C4H9Br2NO2Pb2 (P-1): calculated and measured properties

Volume. Measurements give 13.11 Å³/atom (133 K, diffraction). Calculations give 12.93 Å³/atom with r2SCAN+rVV10.